{"formula": "sodium tetrathiostannate", "sg": "P-421c", "case": "uniaxial [110] strain of +1%", "xc": "DFT (PBE)", "cell volume per atom [Å3/atom]": 25}
{"formula": "A15 Nb3Pt", "sg": "Pm-3n", "case": "at 8 gigapascals", "xc": "DFT (PBEsol)", "cell volume per atom [Å3/atom]": 16, "measured": "Nb3Pt (Pm-3n) at ambient pressure: volume 17.13 Å³/atom (diffraction)"}
{"formula": "IrMoNi2Si4", "sg": "Pm", "xc": "PET-OMat-S (machine-learned potential)", "bulk modulus K [GPa]": 175}
{"formula": "BaB2ZrO6", "sg": "R-3", "case": "+2% (0001) biaxial strain", "xc": "DFT (PBEsol)", "E_strain [meV/atom]": 6.739, "average in-plane stress (tensile positive) [GPa]": 4.375}
{"formula": "PdNiSi", "sg": "P3m1", "case": "uniaxial [1-100] strain of +0.5%", "xc": "DFT (PBEsol)", "avg. transverse strain ε_T [%]": -0.268}
{"formula": "GeSi3O8", "sg": "Cmmm", "case": "+3% (010) biaxial strain", "xc": "rigid-ion Morse (force field)", "frequency of the lowest Γ-point optical mode (negative values denote imaginary frequencies) [1/cm]": 39.62}
{"formula": "Cs2HgSe", "sg": "Fm-3m", "case": "on the lattice of Cs2HgTe", "xc": "hybrid DFT (HSE06)", "computed lowest direct bandgap [eV]": 2.423}
{"formula": "gallium telluride", "case": "ultrathin sheet, in-plane strain: +1.5%, biaxial", "xc": "DFT (PBEsol)", "E_strain [meV/atom]": 3.669, "avg. in-plane σ_2D (tension > 0) [N/m]": 1.110}
{"formula": "Fe3Co2Pd5", "sg": "C2/m", "case": "(100) biaxial strain, ε_∥ = +1.6%, ε_⊥ = 0", "xc": "SevenNet-l3i5 (machine-learned potential)", "E_strain [meV/atom]": 8.586, "average in-plane stress (tensile positive) [GPa]": 6.088}
{"formula": "Mn2RuPtAs2", "sg": "Pmn21", "case": "on the lattice of Mn2RuPtP2", "xc": "DFT (PBEsol)", "net spin moment [Bohr magnetons per atom]": 1.0}
{"formula": "InSn", "sg": "P63/mmc", "case": "-1% (11-20) biaxial strain", "xc": "PBE+D3(BJ)", "remark": "doubtful", "D(E) averaged from about 0.2 eV below to about 0.2 eV above E_F [states/eV per atom]": 0.567, "mean Fermi speed [10⁵ m/s]": 10.49, "E_strain [meV/atom]": 0.748}
{"formula": "KIn2CAs", "sg": "P4mm", "xc": "TPSS", "cell volume per atom [Å3/atom]": 27}
{"formula": "tetragonal silicon disulfide", "case": "+1.6% (001) biaxial strain", "xc": "DFT (r2SCAN)", "E_strain [meV/atom]": 0.585, "average in-plane stress (tensile positive) [GPa]": 0.419}
{"formula": "Ce2HfO6", "sg": "Immm", "xc": "DFT (PBE)", "remark": "doubtful: it includes the strain energy of another functional's geometry", "E − E(P-3m1) [meV/atom]": 8.11}
{"formula": "NiRu", "sg": "P4/mmm", "case": "in the NiFe lattice", "xc": "DFT (PBE)", "D(E) averaged from about 0.2 eV below to about 0.2 eV above E_F [states/eV per atom]": 1.182, "mean Fermi speed [10⁵ m/s]": 4.183, "largest single-site spin moment (m_max) [μB]": 0.000, "direction-averaged ω_p [eV]": 7.920, "ħω_p,ab [eV]": 8.140, "ω_p ∥ c [eV]": 7.462}
{"formula": "14H-silicon carbide", "sg": "P3m1", "xc": "DFT (PBEsol)", "lattice parameter a [Å]": 3.081, "c-axis lattice parameter [Å]": 35.26, "crystallographic density D_x [g/cc]": 3.216, "average nearest-neighbor distance [Å]": 1.886, "shortest Si nearest-neighbor distance [Å]": 1.886, "measured": "a = 3.08, c = 35.277 Å (diffraction); SiC (α (hexagonal), P63mc): density 3.21 g/cm³"}
{"formula": "BaAl2ZrO6", "sg": "P21/m", "xc": "MACE-MPA-0 (machine-learned potential)", "frequency of the lowest Γ-point optical mode (negative values denote imaginary frequencies) [1/cm]": -216.8}
{"formula": "wurtzite aluminum nitride", "sg": "P63mc", "case": "+0.5% (0001) biaxial strain", "xc": "DFT (PBE)", "E_strain [meV/atom]": 0.750, "average in-plane stress (tensile positive) [GPa]": 2.186}
{"formula": "ZnSc2S4", "case": "ultrathin sheet, in the ZnAl2S4 lattice", "xc": "DFT (PBE)", "average nearest-neighbor distance [Å]": 2.395, "thickness excluding van der Waals radii [Å]": 9.819, "average distance from the Sc site to the atoms in its nearest-neighbour shell [Å]": 2.513}
{"formula": "LiScAs2O7", "sg": "C2", "xc": "MACE-MPA-0 (machine-learned potential)", "cell volume per atom [Å3/atom]": 13}
{"formula": "zinc-blende GaAs", "sg": "F-43m", "case": "+1.5% biaxial strain in the (110) plane", "xc": "r2SCAN+D3(BJ)", "computed VBM–CBM gap [eV]": 0.8, "measured": "unstrained GaAs (cubic, F-43m): band gap 1.35 eV"}
{"formula": "VSnS4", "sg": "P3m1", "xc": "PBE+D3(BJ)", "lattice parameter a [Å]": 3.473, "c-axis lattice parameter [Å]": 11.40, "crystallographic density D_x [g/cc]": 4.153, "average nearest-neighbor distance [Å]": 2.470, "minimum first-shell coordination distance d_min of Sn [Å]": 2.529, "longest Sn–neighbour distance in the first coordination sphere [Å]": 2.531}
{"formula": "Ti4MoC5", "sg": "R-3m", "xc": "GFN1-xTB (tight binding)", "cell volume per atom [Å3/atom]": 10}
{"formula": "NaLi2Bi3S6", "sg": "C2/m", "case": "-1.5% (010) biaxial strain", "xc": "DFT (r2SCAN)", "total (electronic + ionic) dielectric constant": 132}
{"formula": "SrLaInO4", "sg": "I4mm", "xc": "hybrid DFT (HSE06)", "computed lowest direct bandgap [eV]": 5.209}
{"formula": "Ca2ZrTiO6", "sg": "I4/m", "xc": "WC", "remark": "without LO-TO splitting", "highest Γ-point phonon frequency [1/cm]": 825}
{"formula": "BaCa2Sb2", "sg": "P-3m1", "xc": "GLLB-SC", "effective mass of electrons [m_e]": 0.52}
{"formula": "Mg2SnGeO6", "sg": "R3", "case": "-0.8% uniaxial strain along [1-100]", "xc": "DFT (PBEsol)", "E_strain [meV/atom]": 0.597, "σ (uniaxial, tension positive) [GPa]": -2.049}
{"formula": "GaScB2N4", "sg": "P3m1", "xc": "rev-vdW-DF2", "cell volume per atom [Å3/atom]": 9}
{"formula": "Al4PAs2Sb", "sg": "Pmm2", "case": "+2.4% strain along [100], no Poisson relaxation", "xc": "PBE+D4", "computed VBM–CBM gap [eV]": 0.8}
{"formula": "La3FeAl2O9", "sg": "P4/mmm", "case": "at 4 gigapascals", "xc": "DFT (r2SCAN)", "remark": "doubtful: the k-mesh, or the interpolation on it, may be too coarse", "net spin moment [Bohr magnetons per atom]": 0.2}
{"formula": "Al3InN4", "sg": "C2/m", "xc": "DFT (PBE)", "frequency of the lowest Γ-point optical mode (negative values denote imaginary frequencies) [1/cm]": 175.4, "one-third of the trace of the high-frequency dielectric tensor": 6.183, "zero-frequency electronic refractive index (directional average)": 2.486}